Calculated properties

## RuZn4 (I4/m)
r²SCAN results
a: 6.294 Å
lattice parameter c: 3.439 Å
theoretical density: 8.837 g/cm3
nearest-neighbor distance averaged over all atoms: 2.593 Å
minimum interatomic distance: 2.586 Å

## GaCd2CuTe3S (Cm)
r²SCAN results
me*: 0.09 mₑ

## La2YIn3Te6 (C2/m), (010) surface, 20.0 Å film
r²SCAN results
computed minimum direct energy gap: 0.823 eV

## Zn2Zr3La2 (R3m)
MACE-MPA-0 (machine-learned potential) results
remark: without LO-TO splitting
highest Γ-point phonon frequency: 161 cm-1

## Ta4LaO12 (Im-3m), neutral interstitial La (La_i), 34-atom host supercell
r²SCAN+D3(BJ)-ATM results
electronic density of states near the Fermi level (within about 0.4 eV): 0.136 states/eV per atom

## GaNiNa2F7 (Imma)
DD-RSH-CAM results
remark: not the ground state
computed maximum gap around the Fermi energy: 10.48 eV
computed E_LUMO − E_HOMO: 10.48 eV
maximum site-projected spin moment: 1.879 μ_B

## Cs4TeHI (I4mm)
PET-OMat-S (machine-learned potential) results
remark: without LO-TO splitting
highest Γ-point phonon frequency: 554 cm-1

## GaScMg(10-10) (P-62m), film thickness 12.0 Å
LDA results
work function φ: 3.5 eV

## skippenite (Bi2Se2Te) (R-3m), S substituting for Se, 1 in 14
r²SCAN+D3(BJ) results
computed maximum gap around the Fermi energy: 1.075 eV
computed E_LUMO − E_HOMO: 1.075 eV
experiment: undoped Bi2Se2Te (alloy, R-3m): band gap 0.25 eV (ARPES at 10-80 K)

## InScS2, thin film exposing the (11-20) face, thickness ≈ 7 Å, indices referred to the ordered cell, Se substituted for the outermost S
r²SCAN results
computed minimum direct energy gap: 1.490 eV

## orthorhombic black P, Cl on a lattice site (Cl_P), site fraction 1/24
rev-vdW-DF2 results
remark: doubtful: it relaxed to a cell whose proportions differ from the given one's by over 8%
energy of substitution: 1.5 eV

## PdY2Ge (P2_1/m)
r²SCAN results
minimum interatomic distance: 2.782 Å